Computed values

r2SCAN+rVV10 gives Te5 Ti4 (C2/m) a calculated Eg of 0.0 eV.
r2SCAN+rVV10 predicts that Sb2 Si2 Te1 (P21/m) has a calculated Eg of 0.2 eV.
HSE predicts that Ge1 Na1 S4 Sc1 (C2/m) has a calculated Eg of 2.9 eV.
r²SCAN gives V5NiIn2 (I4/mcm) a calculated Eg of 0.0 eV.
HSE predicts that CdI2-type SnSe2 has a calculated Eg of 1.3 eV. Experiment gives it a band gap of 1.03 eV (n-type).
r²SCAN gives F8 Se1 Ti1 (P21/c) a calculated Eg of 4.7 eV.
HSE predicts that Nb1 O8 V7 (Cmm2) has a calculated Eg of 2.0 eV.
HSE predicts that Mn1 S2 (R-3m) has a calculated Eg of 0.7 eV. In experiments on Mn1 S2 (Pa-3), the band gap is 2.0 eV (approximate value quoted from Zhou et al.).
HSE gives B10 Ba5 Ge1 O30 Ti4 (C2/c) a calculated Eg of 4.4 eV.
HSE gives O2 Sc1 Y1 (R-3m) a calculated Eg of 0.0 eV.
r2SCAN+rVV10 gives Cl5 Cs2 I1 Mn1 Tl1 (P4/mmm) a calculated Eg of 0.0 eV.
HSE gives Cr3 Cu1 S4 Te1 (Pna21) a calculated Eg of 0.4 eV.